In the lab, CdS (P63mc) shows a band gap of 2.42 eV. an optimally tuned hybrid with spin-orbit coupling predicts that rock-salt CdS (Fm-3m) has a calculated band gap of 1.4 eV.

r2SCAN predicts that Na<sub>2</sub>CuFeO<sub>4</sub> (P2<sub>1</sub>/m, No. 11) has a calculated band gap of 0.5 eV.

HSE06 predicts that gold(I,III) chloride (P-1, No. 2) has a calculated band gap of 1.5 eV.

HSE06 predicts that CsCuSe (Cmcm, No. 63) has a calculated band gap of 2.6 eV.

r2SCANh predicts that In2HfWO8 (P2) has a calculated band gap of 4.1 eV.

HSE06 gives BaHgO2 (P-6m2) a calculated band gap of 3.8 eV.

DD-r2SCANH predicts that half-Heusler NaMgP has a calculated band gap of 2.9 eV.

r2SCAN+U predicts that MnCrTi2O6 (P1) has a calculated band gap of 1.0 eV.